First-principles data

We ran GGA-PBE on a nitrogen dopant on an oxygen site (NO) (site 5 of 5) in Pb2HfSnO6 (Amm2) (16.7% N) and found that its unit-cell edge length a is 4.176 Å, its cell length b is 8.277 Å, its c is 8.467 Å, its average bond length at the dopant site (2 nearest neighbors) is 2.189 Å and its relative change in mean atomic volume is 1.792 %.
When NbVC (P3m1) is calculated with r²SCAN, the unit-cell edge length a is 3.018 Å and the c is 4.754 Å.
We ran r²SCAN on a silver dopant on a magnesium site (AgMg) in magnesium chromite (I41/amd) (1 in 4) and found that its unit-cell edge length a is 5.941 Å, its c is 8.403 Å, its average bond length at the dopant site (4 nearest neighbors) is 2.139 Å and its relative change in mean atomic volume is 2.307 %.
We ran GGA-PBE on an oxygen dopant on a nitrogen site (ON) (next to 4 Ga) in ordered In0.5Ga0.5N (R3m) (25% O) and found that its unit-cell edge length a is 3.461 Å, its c is 33.56 Å, its average bond length at the dopant site (4 nearest neighbors) is 2.090 Å and its relative change in mean atomic volume is 4.271 %.
Experiment gives Ti3TlN (Pm-3m) a = 4.191 Å (powder). We ran GGA-PBE on antiperovskite Ti3TlN and found that its unit-cell edge length a is 4.212 Å, its crystal density is 8.046 g/cm³, its average nearest-neighbor distance is 2.280 Å and its average distance from Tl to its 12 nearest neighbors is 2.978 Å.
We ran LDA on a sheet of TiSSe and found that its unit-cell edge length a is 3.378 Å, its average nearest-neighbor distance is 2.421 Å, its thickness excluding van der Waals radii is 2.953 Å and its average distance from S to its 3 nearest neighbors is 2.366 Å.
When ScAl2N3 (P-3m1) is calculated with GGA-PBE, the unit-cell edge length a is 3.508 Å and the c is 12.67 Å.
We ran GGA-PBEsol on Pd3Cu (I4/mmm) and found that its unit-cell edge length a is 3.789 Å and its c is 7.709 Å.